{"formula": "intermetallic LaCu2Ni3", "sg": "P6/mmm, No. 191", "measured": "band gap = 0 eV (Haucke compound, a metal, no gap)", "xc": "DFT (LDA)", "calculated energy gap [eV]": 0.00}
{"formula": "Sn2GeS2Se3Te", "case": "freestanding sheet", "xc": "PBE+D3(BJ)", "calculated energy gap [eV]": 0.00}
{"formula": "indium gallium nitride (InGaN2)", "sg": "P3m1, No. 156", "case": "(11-20)-oriented surface, t_film = 5.0 Å", "measured": "In0.5Ga0.5N (alloy, wurtzite, P63mc): band gap = 1.75 eV (film, 295 K, optical absorption)", "xc": "PBE+D4", "calculated energy gap [eV]": 0.64}
{"formula": "GeSiN2O", "sg": "Cc, No. 9", "case": "(010)-oriented surface, t_film = 11.3 Å", "xc": "PBE0@PBE", "calculated energy gap [eV]": 4.65}
{"formula": "beta-indium monoselenide", "case": "freestanding sheet, number of layers: 3", "measured": "InSe (P63/mmc): band gap = 1.34 eV (as the energy of the lowest free exciton, at 17 K, by optical absorption, on a single crystal)", "xc": "PBE0@PBE", "calculated energy gap [eV]": 1.96}
{"formula": "GeSi3", "sg": "Pmc21, No. 26", "case": "(010)-oriented surface, H-capped slab of thickness 6.7 Å", "xc": "HSE06@PBE", "calculated energy gap [eV]": 1.74}
{"formula": "Hf3S4Se2", "sg": "Cm, No. 8", "xc": "PBE0@PBE", "calculated energy gap [eV]": 2.10}
{"formula": "Sn3H", "case": "sheet, with Cl for the outermost H", "xc": "HSE06+D3(BJ)", "calculated energy gap [eV]": 0.00}
{"formula": "strontium hafnium zirconium oxide (Sr2HfZrO6)", "sg": "I4/m, No. 87", "xc": "DFT-PBEsol", "calculated energy gap [eV]": 3.85}
{"formula": "SnPtSe2S2", "case": "sheet", "xc": "DFT (LDA)", "calculated energy gap [eV]": 1.13}
{"formula": "intermetallic TiRe", "case": "thin (010)-oriented layer, slab thickness ca. 9 Å, Miller indices {110} in the underlying cubic lattice, Hf substitution at the outermost Ti positions", "xc": "DFT (LDA)", "calculated energy gap [eV]": 0.00}
{"formula": "Cs2BrCl", "sg": "P4/mmm, No. 123", "xc": "HSE06@PBE", "calculated energy gap [eV]": 6.01}
{"formula": "gallium aluminum arsenide (GaAl4As5)", "sg": "Cm, No. 8", "xc": "HSE06@PBE", "calculated energy gap [eV]": 2.07}
{"formula": "tantalum pentoxide (Ta2O5)", "sg": "Cmmm, No. 65", "case": "(110)-oriented surface, t_film = 11.1 Å", "measured": "bulk Ta2O5 (phase not stated): band gap = 3.9 eV", "xc": "DFT (LDA)", "calculated energy gap [eV]": 2.33}
{"formula": "SnSiO4", "sg": "Cmmm, No. 65", "case": "(010)-oriented surface, t_film = 6.5 Å", "xc": "r²SCAN+rVV10", "calculated energy gap [eV]": 2.00}
{"formula": "platinum cadmium antimonide (PtCdSb3)", "sg": "I4mm, No. 107", "case": "freestanding sheet, number of layers: 3", "xc": "DFT-r2SCAN", "calculated energy gap [eV]": 0.00}
{"formula": "boron nitride (BN)", "sg": "Fmm2, No. 42", "case": "freestanding sheet, 1 layer thick", "measured": "BN (hexagonal, P63/mmc): band gap = 5.9 eV (monolayer, 298 K, approximate value)", "xc": "PBE0@PBE", "calculated energy gap [eV]": 6.33}
{"formula": "Ga2BAs3", "sg": "P3m1, No. 156", "xc": "DFT-r2SCAN", "calculated energy gap [eV]": 0.32}
{"formula": "B3 zinc oxide", "case": "(110)-oriented surface, t_film = 8.0 Å", "measured": "bulk ZnO (zinc blende, F-43m): band gap = 3.27 eV", "xc": "PBE0@PBE", "calculated energy gap [eV]": 3.63}
{"formula": "2H-tungsten ditelluride", "case": "freestanding sheet, number of layers: 3", "measured": "WTe2 (1T', 6-layer polytype): band gap = 0.06 eV (quantum spin Hall monolayer on bilayer graphene/6H-SiC, ARPES)", "xc": "B3LYP", "calculated energy gap [eV]": 1.79}
{"formula": "tantalum niobium phosphide (TaNb3P4)", "sg": "C2, No. 5", "xc": "DFT-r2SCAN", "calculated energy gap [eV]": 0.00}
{"formula": "matlockite-type BaFI", "sg": "P4/nmm, No. 129", "case": "(100)-oriented surface, t_film = 11.5 Å", "xc": "DFT-PBE", "calculated energy gap [eV]": 4.06}
{"formula": "InAlO3", "sg": "C2/m", "xc": "HSE06@PBE", "calculated energy gap [eV]": 4.27}
{"formula": "Ta2AsP", "sg": "Imm2, No. 44", "case": "(010)-oriented surface, t_film = 5.1 Å", "xc": "PW91", "calculated energy gap [eV]": 0.00}
{"formula": "SnGe5Si10", "sg": "P1, No. 1", "xc": "PBE0", "calculated energy gap [eV]": 1.77}
{"formula": "HfZrO4", "sg": "Cmmm", "xc": "HSE06@PBE", "calculated energy gap [eV]": 5.61}
{"formula": "copper aluminum gallium sulfide (Cu2AlGaS4)", "sg": "I-4, No. 82", "xc": "r²SCAN+D3(BJ)", "calculated energy gap [eV]": 1.52}
{"formula": "TiMoRe2", "sg": "Fm-3m", "case": "(110) surface, 6.6 Å film", "xc": "DFT-PBEsol", "calculated energy gap [eV]": 0.00}
{"formula": "tin carbide (SnC)", "sg": "P3m1, No. 156", "case": "(11-20)-oriented surface, t_film = 3.5 Å", "xc": "DFT (LDA)", "calculated energy gap [eV]": 0.25}
{"formula": "CuPt-ordered InGaSb2", "sg": "R3m, No. 160", "case": "(11-20)-oriented surface, t_film = 8.9 Å", "measured": "bulk Ga0.5In0.5Sb (alloy, F-43m): band gap = 0.34 eV", "xc": "DFT (LDA)", "calculated energy gap [eV]": 0.62}
{"formula": "Bi2Se3", "sg": "Pnma", "measured": "Bi2Se3 (phase not stated): band gap = 0.3 eV (approximate value)", "xc": "DFT-PBEsol", "calculated energy gap [eV]": 0.88}
{"formula": "magnesium tin oxide (MgSn3O4)", "sg": "Amm2, No. 38", "case": "freestanding sheet, 1 layer thick", "xc": "HSE06@PBE", "calculated energy gap [eV]": 3.50}